[r²SCAN] silver palladium zirconium fluoride (AgPdZr2F11) (C2/m, #12), (1 1 -1) facet, outermost layer F, subsurface F, from the bulk band edges: electron affinity χ = 6.14 eV
[HSE] C3H9F6N3O2V2 (P2221, #17), (1 1 0) facet, outermost layer HF, subsurface HF and H2F, from the bulk band edges: ionisation energy = 7.37 eV
[r²SCAN] B1 HoS, (1 1 0) facet, outermost layer half a plane of HoS, subsurface HoS: displacement of surface holmium atoms away from the middle of the slab = -0.30 Å, displacement of surface sulfur atoms away from the middle of the slab = 0.08 Å
[r2SCAN+rVV10] ZrTeSeS (P21/m, #11), (0 0 1) facet, outermost layer Te, subsurface Se: displacement of surface tellurium atoms away from the middle of the slab = 0.01 Å
[r²SCAN] mercury zinc sulfide (HgZnS2) (Cm, #8), (0 1 0) facet, outermost layer HgZnS2, subsurface HgZnS2, from the bulk band edges: ionisation energy = 5.93 eV
[r²SCAN] titanium sulfide (Ti8S3) (C2/m, #12): atomic volume = 15.2 Å^3/atom [experiment: volume 15.41 Å³/atom (diffraction)]
[r2SCAN with HSE06 band edges] scandium gallium nitride (ScGa3N4) (Cm, #8), vacant Sc site (Va_Sc), at the allowed chemical potentials that minimize its formation energy (remark: further charges may be stable): formation energy for EF in the middle of the band gap = 6.00 eV
[r2SCAN+rVV10] Rh2S2IBr (Cm, #8): bulk interlayer spacing = 5.99 Å, shortest interatomic distance between layers = 3.70 Å
[r2SCAN+rVV10 with HSE06 band edges] aluminum selenide (Al2Se3) (Cc, #9), interstitial Se (Se_i): 0–0 transition energy for hole capture starting from charge state -2 = 2.11 eV, relaxation energy E_rel (hole capture, initial charge -2) = 0.70 eV, PL peak position for radiative hole capture by the -2 charge state = 1.41 eV, spectral width of the emission at T = 300 K (h⁺ capture, initial q = -2) = 0.46 eV
[r2SCAN with HSE06 band edges] KSi2P3 (C2/c), Ge on P's site, site 8f at 0.13 0.19 0.32: spectral width of the emission at T = 300 K (h⁺ capture, initial q = -1) = 0.32 eV
[r²SCAN] orthorhombic Ag3Sn, (1 0 0) facet, outermost layer Ag3Sn, subsurface Ag3Sn: electron work function = 4.52 eV
[r²SCAN] Ti3Ga0.75Ge0.25C2 (P63/mmc), random alloy: alloy mixing energy E_mix = -6.8 meV/atom, alloy interaction parameter = -0.218 eV per shared site, ρ = 5.31 g/cm3, (V − V_Vegard)/V_Vegard = -0.1 %
[r²SCAN] strontium rhodium oxide (SrRh2O6) (P-31m, #162), (10-10) facet, outermost layer half a plane of SrO2, subsurface Rh: electron work function = 5.01 eV
[r²SCAN] manganese cobalt aluminum boride (Mn2CoAl2B2) (Cmmm, #65), (1 1 0) facet, outermost layer Al, subsurface B: scalar surface stress ½ Tr f (positive if tensile) = 2.1 N/m
[HSE] Sc2O3 (Ia-3), Ta migration by the interstitial mechanism, bixbyite, charge +5 (remark: r2SCAN's barrier changed by -0.33 eV from the smaller supercell to the larger, so it may not be converged in the cell's size): migration barrier in all three dimensions = 3.11 eV
[r²SCAN] diamond cubic Si, As-vacancy complex (As_Si–Va_Si) (remark: the host may rearrange around v_Si(-2)): binding energy (positive means attraction) for (As_Si-Va_Si)^- formed from As_Si^+ + Va_Si^2- = 1.59 eV